DFT results

GeHfN<sub>2</sub> in R-3m
functional: GGA-PBE
Hill shear modulus: 97.00 GPa
polycrystalline Young's modulus (Hill): 241.7 GPa
C11: 312.4 GPa
C12: 77.21 GPa
C13: 79.73 GPa

B1 ScN
functional: PET-OMat-S (machine-learned potential)
Hill shear modulus: 151.8 GPa
polycrystalline Young's modulus (Hill): 361.9 GPa
C11: 377.7 GPa
C12: 104.8 GPa
C44: 163.0 GPa
VRH Poisson's ratio: 0.192

IrNi3Si4 in Pm
functional: SevenNet-0 (machine-learned potential)
Hill shear modulus: 42.66 GPa
polycrystalline Young's modulus (Hill): 118.4 GPa
VRH Poisson's ratio: 0.387
isotropic aggregate V<sub>P</sub>: 5.451 km s⁻¹
v<sub>t</sub> (polycrystal): 2.337 km s⁻¹
elastic-constant Debye temperature T<sub>D</sub>: 336.4 K

AgAl<sub>7</sub> in P-6m2
functional: PET-OMat-S (machine-learned potential)
Hill shear modulus: 10.35 GPa
polycrystalline Young's modulus (Hill): 29.71 GPa
C11: 105.9 GPa
C12: 71.57 GPa
C13: 56.80 GPa
C33: 109.1 GPa

Cd<sub>2</sub>STe in P-4m2
functional: Stillinger-Weber (force field)
Hill shear modulus: 26.37 GPa
polycrystalline Young's modulus (Hill): 67.05 GPa
C11: 79.16 GPa
C12: 27.32 GPa
C13: 36.77 GPa
C33: 81.43 GPa

Hf3N4 in Fd-3m
functional: GGA-PBEsol
Hill shear modulus: 96.33 GPa
polycrystalline Young's modulus (Hill): 254.2 GPa
C11: 331.3 GPa
C12: 185.8 GPa
C44: 116.2 GPa

Li<sub>2</sub>TaVO<sub>6</sub> in R-3
functional: GGA-PBE
Hill shear modulus: 97.41 GPa
polycrystalline Young's modulus (Hill): 240.0 GPa
C11: 270.8 GPa
C12: 51.10 GPa
C13: 106.8 GPa

Y2Sc4InN7 in R3m
functional: PET-MAD-S 1.6 (machine-learned potential)
Hill shear modulus: 128.5 GPa
polycrystalline Young's modulus (Hill): 309.8 GPa
C11: 354.5 GPa
C12: 88.67 GPa
C13: 80.26 GPa
C33: 370.9 GPa

cubic antiperovskite Rb<sub>3</sub>AuO
functional: PW91
Hill shear modulus: 9.53 GPa
polycrystalline Young's modulus (Hill): 23.82 GPa
C11: 33.88 GPa
C12: 6.79 GPa
C44: 7.51 GPa

ZrRuSiN in R3m
functional: PET-OMat-S (machine-learned potential)
remark: doubtful: it relaxed to a cell whose proportions differ from the given one's by over 8%
Hill shear modulus: 19.71 GPa
polycrystalline Young's modulus (Hill): 56.16 GPa
C11: 158.5 GPa
C12: 135.4 GPa
C13: 106.4 GPa
C33: 130.5 GPa

trigonal Te in P3<sub>1</sub>21
functional: PET-OMat-S+D3(BJ) (machine-learned potential)
Hill shear modulus: 12.36 GPa
polycrystalline Young's modulus (Hill): 33.04 GPa
ΔE relative to P3221: 0.13 meV/atom
VRH Poisson's ratio: 0.337
measured: shear modulus = 16 GPa (trigonal), Young's modulus = 42 GPa (hexagonal), Poisson's ratio = 0.33 (hexagonal)

RuRhCo<sub>2</sub> in P3m1
functional: SevenNet-l3i5 (machine-learned potential)
Hill shear modulus: 79.57 GPa
polycrystalline Young's modulus (Hill): 215.6 GPa
C11: 341.9 GPa
C12: 198.1 GPa
C13: 182.8 GPa
C33: 427.4 GPa

Ba<sub>3</sub>SSe<sub>2</sub> in P-6m2
functional: GGA-PBE
Hill shear modulus: 19.95 GPa
polycrystalline Young's modulus (Hill): 50.65 GPa
C11: 59.22 GPa
C12: 25.14 GPa
C13: 21.76 GPa

Li<sub>2</sub>FeCuO<sub>4</sub> in I-4m2
functional: PET-OMat-S (machine-learned potential)
Hill shear modulus: 81.29 GPa
polycrystalline Young's modulus (Hill): 202.0 GPa
C11: 255.5 GPa
C12: 96.08 GPa
C13: 79.79 GPa
C33: 178.2 GPa

HfMoN<sub>2</sub> in Imm2
functional: PET-OMat-S (machine-learned potential)
Hill shear modulus: 154.4 GPa
polycrystalline Young's modulus (Hill): 391.8 GPa
VRH Poisson's ratio: 0.269
isotropic aggregate V<sub>P</sub>: 6.562 km s⁻¹
v<sub>t</sub> (polycrystal): 3.691 km s⁻¹
elastic-constant Debye temperature T<sub>D</sub>: 548.5 K

GeSiO4 in Cmmm
functional: TPSS
Hill shear modulus: 166.2 GPa
polycrystalline Young's modulus (Hill): 412.3 GPa

VN in Fm-3m, at 9 GPa
functional: PET-OMAD-S (machine-learned potential)
Hill shear modulus: 158.1 GPa
polycrystalline Young's modulus (Hill): 411.7 GPa
C11: 697.3 GPa
C12: 170.1 GPa
C44: 110.9 GPa
VRH Poisson's ratio: 0.302
measured: VN (Fm-3m): C12 = 135 GPa (film, line-focus acoustic microscopy), Poisson's ratio = 0.256 (film, VRH average of measured elastic constants); VN (Fm-3m) at ambient pressure: shear modulus = 159 GPa (isotropic average); VN (cubic, Fm-3m): C11 = 530 GPa (epitaxial single-crystal film on MgO(001), 1.2 um thick, SAW velocity directional variation), C44 = 132 GPa (epitaxial single-crystal film on MgO(001), 2.6 um thick, SAW velocity directional variation); VN (cubic, Fm-3m) at ambient pressure: Young's modulus = 380 GPa (298 K)

CoPtAl in P3m1
functional: EAM (force field)
remark: doubtful: it relaxed to a cell whose proportions differ from the given one's by over 8%
Hill shear modulus: 56.39 GPa
polycrystalline Young's modulus (Hill): 152.9 GPa
C11: 275.5 GPa
C12: 150.7 GPa
C13: 123.4 GPa
C33: 254.5 GPa

TiYAl2O6 in Imm2
functional: GGA-PBE
Hill shear modulus: 72.68 GPa
polycrystalline Young's modulus (Hill): 192.5 GPa
largest atomic spin magnetic moment: 0.685 μ_B
VRH Poisson's ratio: 0.325
isotropic aggregate V<sub>P</sub>: 7.672 km s⁻¹
v<sub>t</sub> (polycrystal): 3.910 km s⁻¹

4H-GeC in P6<sub>3</sub>mc, started as P63mc (form 2)
functional: r²SCAN
Hill shear modulus: 163.2 GPa
polycrystalline Young's modulus (Hill): 380.6 GPa
ΔE relative to P3m1: -0.40 meV/atom
VRH Poisson's ratio: 0.166
empirically predicted hardness H<sub>V</sub>: 24.64 GPa

Cd<sub>2</sub>SeTe in P3m1
functional: LDA
Hill shear modulus: 14.94 GPa
polycrystalline Young's modulus (Hill): 40.71 GPa
C11: 70.28 GPa
C12: 41.19 GPa
C13: 34.89 GPa
C33: 82.40 GPa

NbGaBi in Cc
functional: PET-OMat-S (machine-learned potential)
Hill shear modulus: 41.64 GPa
polycrystalline Young's modulus (Hill): 107.7 GPa
VRH Poisson's ratio: 0.293
isotropic aggregate V<sub>P</sub>: 3.912 km s⁻¹
v<sub>t</sub> (polycrystal): 2.115 km s⁻¹
elastic-constant Debye temperature T<sub>D</sub>: 250.4 K

SrTi<sub>2</sub>GeO<sub>6</sub> in P4/mmm
functional: GGA-PBEsol
Hill shear modulus: 95.90 GPa
polycrystalline Young's modulus (Hill): 246.5 GPa
C11: 335.4 GPa
C12: 123.1 GPa
C13: 114.2 GPa

Ni<sub>5</sub>CuSb<sub>2</sub> in Amm2
functional: MACE-MPA-0 (machine-learned potential)
Hill shear modulus: 50.45 GPa
polycrystalline Young's modulus (Hill): 135.8 GPa